| crystal | symmetry | case | measured | method | remark | calculated minimum direct energy gap [eV] |
|---|---|---|---|---|---|---|
| wurtzite AlAs | P63mc | +1.2% biaxial strain in the (10-10) plane | unstrained AlAs (F-43m): smallest direct gap = 3.1 eV (0 K, at zone centre) | DFT-PBEsol | - | 1.638 |
| Bi3SbTe6 | - | two-dimensional crystal, uniaxial strain of +1.2% parallel to the shortest primitive vector | - | HSE06@PBE | - | 1.587 |
| WMoSe2Te2 | P-6m2 | - | - | DFT (LDA) | - | 0.799 |
| ordered Ga0.5Al0.5BN2 | Amm2 | uniaxial strain ε = -1% along [100] | - | GW (G₀W₀@PBE) | - | 4.499 |
| WCrO6 | - | two-dimensional crystal, biaxial in-plane strain ε = +3% | - | revTPSS | - | 1.210 |
| InGaO3 | Cm | - | InGaO3 (β-Ga2O3 type, C2/m): band gap = 3.3 eV (approximate) | HSE03 | - | 2.554 |
| wurtzite InP | P63mc | - | InP (P63mc): band gap = 1.42 eV (nanostructure, 300 K, photoluminescence) | DFT-HSE06 | - | 1.296 |
| chalcopyrite AgGaS2 | - | - | band gap = 2.73 eV | HSE06@PBE | - | 2.203 |
| BiInS2Te | Imm2 | at a pressure of 1 GPa | - | DFT (LDA) | - | 1.062 |
| Ruddlesden-Popper Sr2TiO4 | I4/mmm | - | - | HSE03 | - | 3.358 |
| InGa3Al2As6 | P3m1 | (11-20)-plane biaxial strain: -0.5% | - | DFT-PBEsol | - | 0.267 |
| Pb3ZrTi2O9 | Cmm2 | at 7.5 GPa | - | DFT-HSE06 | - | 4.020 |
| ordered Zn0.5Cd0.5Se0.5Te0.5 | Pmm2 | uniaxial strain ε = -2% along [010] | - | PBE+D4 | - | 0.573 |
| K2Na3Br5 | I4/mmm | - | - | DFT-HSE06 | - | 5.327 |
| AlN | P6_3/mmc | at a pressure of 1.5 GPa | AlN (F-43m): smallest direct gap = 5.93 eV (film, spectroscopic ellipsometry) | rev-vdW-DF2 | - | 2.621 |
| ordered Ba0.5Sr0.5HfO3 | Fm-3m | - | - | PW91 | - | 3.586 |
| BaBiO2Cl | Cmcm | - | band gap = 3.71 eV (powder, UV-vis diffuse reflectance) | DFT (LDA) | - | 3.295 |
| ZnSnSe2 | P-6m2 | - | - | HSE06@PBE | - | 0.975 |
| La3AgSiS7 | P6_3 | (0001)-plane biaxial strain: -1.5% | - | DFT-PBE | - | 2.128 |
| Cs2ScInI6 | Fm-3m | - | - | DFT-HSE06 | - | 2.878 |
| gamma-Sn3N4 | - | at a pressure of 9 GPa | Sn3N4 (γ, spinel, Fd-3m) at ambient pressure: band gap = 1.55 eV | HSE06@PBE | - | 2.022 |
| ordered Ge0.25Si0.75O2 | P3 | at a pressure of 6 GPa | - | DFT-PBE | - | 5.147 |
| MoSSe | P-3m1 | uniaxial strain ε = +4.5% along [0001] | - | GW (G₀W₀@LDA) | doubtful | 2.107 |
| 4H-ZnS | - | -4.5% equibiaxial strain in (0001), other strain components zero | unstrained ZnS (4H, P63mc): band gap = 3.85 eV | revPBE+D3(BJ) | - | 2.608 |